Simulation summary

crystal, space group, case, theory, remark, calculated bandgap energy [eV], expt.
Co-Al compound CoAl12, No. 204, "(001) facet, d_slab = 11.1 Å", r²SCAN, -, 0.0, -
Ag3SeF2(010) surface, No. 71, d_slab = 5.2 Å, HSE06, -, 0.0, -
SiAsS, No. 2, -, HSE03, -, 1.8, -
Ni-Al compound NiAl5, -, "(110)-oriented film, ca. 8 Å thick, outermost aluminum exchanged for copper", LDA, -, 0.0, -
Y6BS5, C2/m, "(010) surface, 11.6 Å film", HISS, -, 0.0, -
Zr3MoW, Cmcm, -, HSE06, -, 0.0, -
Mn-Rh-In compound MnRh5In4, No. 123, -, HSE03, -, 0.0, -
Ti6C5O, C2/m, "(010) surface, 13.6 Å film", r²SCAN, -, 0.0, -
Ba-Sr-Mg compound Ba5Sr4Mg, No. 123, "(101) facet, d_slab = 17.2 Å", r2SCAN+SOC, -, 0.0, -
ordered PtS1.5Se0.5, No. 8, -, r2SCAN-L, -, 0.6, -
ordered In0.8Al0.2P0.4Sb0.6(010) surface, No. 8, d_slab = 6.5 Å, PBEsol, -, 0.3, -
magnesium indium bromide MgInBr3, No. 62, -, HSE06@PBE, -, 2.6, -
LaGaTeSe, No. 6, -, MS2, -, 1.5, -
USOCl2, No. 160, -, HISS+SOC, -, 3.5, -
SrPdRuGe2, I-4m2, -, r²SCAN, -, 0.0, -
Mn2Ga5, -, "(100) film, about 9 Å thick", HSE06, -, 0.0, -
NiAu4Zn3, P4/mmm, "(110) surface, 11.1 Å film", SOGGA, -, 0.0, -
rubidium sodium cadmium oxide RbNaCdO2, No. 15, -, r2SCAN+D3(BJ)-ATM, -, 1.7, -
Ru-Rh-Ni-Al compound RuRh2NiAl4, No. 99, "(110) facet, d_slab = 6.3 Å", HSE06, -, 0.0, -
MAX-phase V2CGe(11-20) surface, -, d_slab = 7.4 Å, HSE06, -, 0.0, "bulk V2CGe (MAX phase, P63/mmc): band gap 0 eV (a metal, no gap)"
Cd2Zn4S2Te3Se, No. 8, -, r2SCANh, -, 1.6, -
chromium rhodium arsenide CrRhAs, No. 189, "(10-10) facet, d_slab = 5.5 Å", PBEsol, not the ground state, 0.0, "bulk CrRhAs (P-62m): band gap 0 eV (a metal, no gap)"
Sr-Ga compound Sr5Ga2, No. 15, "(001) facet, d_slab = 4.0 Å", HSE06, -, 0.0, -
Mo-Pt-Pd compound MoPtPd, -, "(110)-oriented film, approximately 11 Å thick, indexed in the unit cell of the ordered structure", HSE06, -, 0.0, -